First-principles data

## In2Al4As3P3 (P3m1), +0.75% biaxial strain in the (0001) plane
PET-OMAD-S (machine-learned potential) results
volume: 23.5 Å³/atom

## Fe2TeSeS2 (Pm), +1% biaxial strain in the (100) plane
r²SCAN results
volume: 16.6 Å³/atom

## orthorhombic AlNbO4 (No. 63)
r²SCAN results
volume: 11.7 Å³/atom

## monoclinic O3Y2, (010) in-plane biaxial strain of +3%
GGA-PBEsol results
volume: 14.0 Å³/atom
experimental value: unstrained O3Y2 (Ia-3): volume 15.07 Å³/atom (298 K, diffraction)

## V3IrN (Pm-3m)
r²SCAN results
volume: 11.8 Å³/atom

## trigonal F6GeLiRb (No. 149)
HSE results
volume: 15.8 Å³/atom

## rhombohedral C2Ge3Si3Zr2 (No. 160)
GGA-PBEsol results
volume: 17.5 Å³/atom

## tetragonal Au3CeLi2 (No. 123)
SevenNet-l3i5 (machine-learned potential) results
volume: 18.5 Å³/atom

## trigonal Bi2CdO6 (No. 162), pressure: 7.5 GPa
MACE-MPA-0 (machine-learned potential) results
volume: 13.8 Å³/atom
experimental value: Bi2CdO6 (P321) at ambient pressure: volume 13.93 Å³/atom (diffraction)

## rhombohedral N2PbZr (No. 166)
AM05 results
volume: 14.5 Å³/atom

## eta-AuSn4 (No. 68), uniaxial strain ∥ [100]: +3.6%
SevenNet-l3i5 (machine-learned potential) results
volume: 26.6 Å³/atom
experimental value: unstrained AuSn4 (Aea2): volume 24.84 Å³/atom (diffraction)

## orthorhombic Al2Te3 (No. 44)
HSE results
volume: 32.6 Å³/atom

## orthorhombic AsKLa (No. 44), pressure: 6 GPa
r²SCAN results
volume: 27.6 Å³/atom

## orthorhombic As2K2Si (No. 72)
GGA-PBEsol results
volume: 29.1 Å³/atom

## tetragonal CaMoO4 (No. 88), pressure: 16 GPa
PET-OMat-S (machine-learned potential) results
volume: 11.6 Å³/atom
experimental value: CaMoO4 (I41/a) at ambient pressure: volume 12.98 Å³/atom (diffraction)

## rhombohedral Mg7S5Se2 (No. 166), (0001) in-plane biaxial strain of -2.4%
MACE-MPA-0 (machine-learned potential) results
volume: 17.9 Å³/atom